{"formula": "scandium yttrium lutetium oxide ScYLu2O6", "sg": "#155", "case": "at 12 GPa", "xc": "PBEsol", "density ρ [g/cm³]": 7.847, "mean NN distance [Å]": 2.048, "dilatation ΔV/V [%]": -7.138}
{"formula": "GaAlP2", "sg": "P3m1", "case": "P3m1 order with 12% unlike pairs", "xc": "RPBE", "energy per atom referenced to the P3m1-ordered phase with 38% unlike pairs [meV/atom]": -0.678}
{"formula": "magnesium cobalt phosphide Mg5Co9P7", "sg": "#174", "xc": "PET-OMat-S (machine-learned potential)", "modulus of rigidity (Hill average) [GPa]": 64.88, "VRH Young's modulus [GPa]": 170.1, "c11 [GPa]": 239.4, "c12 [GPa]": 108.4, "c13 [GPa]": 113.0, "c33 [GPa]": 206.5}
{"formula": "Hg2SSe", "sg": "#8", "xc": "revPBE", "remark": "doubtful: it includes the strain energy of another functional's geometry", "energy per atom referenced to the Cm atomic arrangement [meV/atom]": 1.251}
{"formula": "hafnium niobium nitride Hf3Nb2N5", "sg": "#166", "xc": "PET-OMat-S (machine-learned potential)", "modulus of rigidity (Hill average) [GPa]": 122.2, "VRH Young's modulus [GPa]": 317.3, "c11 [GPa]": 418.0, "c12 [GPa]": 164.1, "c13 [GPa]": 208.1, "c33 [GPa]": 364.1}
{"formula": "HfTa2CN2", "sg": "#156", "xc": "PBEsol", "average DOS within approximately ±0.2 eV of the Fermi level [states/eV per atom]": 0.366, "direction-averaged ω_p [eV]": 8.156, "free-carrier plasma energy in the ab plane [eV]": 8.323, "ω_p ∥ c [eV]": 7.810, "mean ρ_0 × λ over crystal directions [10⁻¹⁶ Ω m²]": 6.685, "ρ_0λ within the basal plane [10⁻¹⁶ Ω m²]": 6.397}
{"formula": "tungsten chromium oxide WCrO6", "sg": "#123", "xc": "PBEsol", "volume per atom [Å3/atom]": 12.7}
{"formula": "Al7PAs6", "sg": "Imm2", "case": "-0.5% biaxial strain in the (001) plane", "xc": "PET-OMat-S (machine-learned potential)", "E(ε) − E(0) [meV/atom]": 0.392, "mean in-plane stress (negative in compression) [GPa]": -0.550}
{"formula": "Fe2Co3Ag3 intermetallic", "sg": "#99", "case": "+0.75% uniaxial strain along [001]", "xc": "PBE", "average DOS within approximately ±0.2 eV of the Fermi level [states/eV per atom]": 0.772, "largest local spin magnetic moment μ_spin [μB]": 2.865}
{"formula": "LiMg14Ti intermetallic", "sg": "#38", "xc": "PBEsol", "average DOS within approximately ±0.4 eV of the Fermi level [states/eV per atom]": 0.567, "near-E_F spin polarization [%]": 3.78, "largest local spin magnetic moment μ_spin [μB]": 0.649}
{"formula": "manganese zirconium oxide MnZrO3", "sg": "#161", "xc": "r2SCAN", "calculated minimum direct energy gap [eV]": 3.330}
{"formula": "Pt3Ni4Ge3Si", "sg": "P3m1", "xc": "MACE-MPA-0 (machine-learned potential)", "remark": "without LO-TO splitting", "highest-frequency Γ mode without LO–TO splitting [cm^-1]": 329}
{"formula": "Pb2SnTiO6", "sg": "Pmm2", "xc": "LDA", "volume per atom [Å3/atom]": 12.8}
{"formula": "Pb2TiNbO6", "sg": "P4/mmm", "xc": "LDA", "remark": "doubtful: it includes the strain energy of another functional's geometry", "formation energy per atom [eV/atom]": -2.55}
{"formula": "InGaNSb", "sg": "P3m1", "xc": "PBE", "density ρ [g/cm³]": 6.311, "mean NN distance [Å]": 2.357, "lattice parameter a [Å]": 3.452, "c-axis length [Å]": 16.33, "mean bond length between the N site and its 4 nearest neighbours [Å]": 2.081}
{"formula": "manganese ruthenium niobium oxide Mn2RuNbO6", "sg": "#146", "xc": "MACE-MPA-0 (machine-learned potential)", "remark": "not the ground state", "c44 [GPa]": 54.05, "ν (Hill average)": 0.362, "longitudinal wave velocity of the polycrystalline aggregate [km s⁻¹]": 6.289, "v_t (polycrystal) [km s⁻¹]": 2.922, "Debye temperature (elastic) [K]": 431.2}
{"formula": "cadmium cobalt sulfide Cd3CoS4", "sg": "#38", "xc": "PBE", "remark": "doubtful", "m_h* (harmonic average over directions) [m₀]": 1.174}
{"formula": "strontium titanium tin oxide Sr2TiSnO6", "sg": "#87", "case": "on the lattice of Sr2HfSnO6", "xc": "optB88-vdW", "electron effective mass [m₀]": 0.47}
{"formula": "Hg3Te2S", "sg": "#164", "xc": "PBEsol", "volume per atom [Å3/atom]": 24.9}
{"formula": "NaAgSe", "sg": "P4/nmm", "xc": "PBEsol", "lowest q = 0 optical phonon frequency ν_opt (minus sign if imaginary) [cm^-1]": 38.22}
{"formula": "Se", "sg": "#152", "case": "+2% uniaxial strain along [11-20]", "xc": "PBE+D3(BJ)", "remark": "without LO-TO splitting", "highest-frequency Γ mode without LO–TO splitting [cm^-1]": 205, "measured": "unstrained Se (trigonal selenium, P3121): highest zone-centre phonon 237 cm⁻¹ (single crystal, A1, Raman)"}
{"formula": "SnGe4SiN8", "sg": "#6", "case": "-2.4% uniaxial strain along [100]", "xc": "HSE06@PBE", "calculated minimum direct energy gap [eV]": 3.369}
{"formula": "WTaIr2Co4 intermetallic", "sg": "#38", "xc": "LDA", "average DOS within approximately ±0.2 eV of the Fermi level [states/eV per atom]": 0.799, "largest local spin magnetic moment μ_spin [μB]": 0.000}
{"formula": "yttrium chromium cobalt oxide Y2CrCoO6", "sg": "#187", "xc": "MACE-MPA-0 (machine-learned potential)", "remark": "without LO-TO splitting", "highest-frequency Γ mode without LO–TO splitting [cm^-1]": 720}
{"formula": "α-GeSe", "sg": "#62", "case": "+1% biaxial strain in the (100) plane", "xc": "rVV10", "remark": "without LO-TO splitting", "highest-frequency Γ mode without LO–TO splitting [cm^-1]": 211, "measured": "unstrained GeSe (gamma, hexagonal layered, P63mc): highest zone-centre phonon 269 cm⁻¹ (Raman spectroscopy)"}
{"formula": "InAlN2", "sg": "P3m1", "xc": "PBEsol", "remark": "doubtful", "static dielectric constant κ": 11.0}
{"formula": "In5SbAs4", "sg": "#8", "xc": "PBE+SOC", "remark": "doubtful: the gap is so narrow that the bands may be crossed or inverted", "calculated minimum direct energy gap [eV]": 0.058}
{"formula": "copper indium selenide CuInSe2", "sg": "#115", "case": "at 2 GPa", "xc": "PBEsol", "lowest q = 0 optical phonon frequency ν_opt (minus sign if imaginary) [cm^-1]": 33.81}
{"formula": "Nb3W3C2N4", "sg": "Cm", "xc": "SevenNet-0 (machine-learned potential)", "modulus of rigidity (Hill average) [GPa]": 52.21, "VRH Young's modulus [GPa]": 144.8, "ν (Hill average)": 0.387, "longitudinal wave velocity of the polycrystalline aggregate [km s⁻¹]": 4.928, "v_t (polycrystal) [km s⁻¹]": 2.119, "Debye temperature (elastic) [K]": 322.1}
{"formula": "Hf3Ti2CN4", "sg": "#160", "xc": "PET-OMat-S (machine-learned potential)", "formation energy per atom [eV/atom]": -1.63}
{"formula": "elpasolite Cs2AgBiBr6", "xc": "PBEsol", "volume per atom [Å3/atom]": 35.0}
{"formula": "GeBi4Te7", "sg": "#164", "xc": "LDA", "electron effective mass [m₀]": 0.11, "measured": "electron mass 0.27 m_e (conductivity mass, strongly degenerate n-type, reflectivity)"}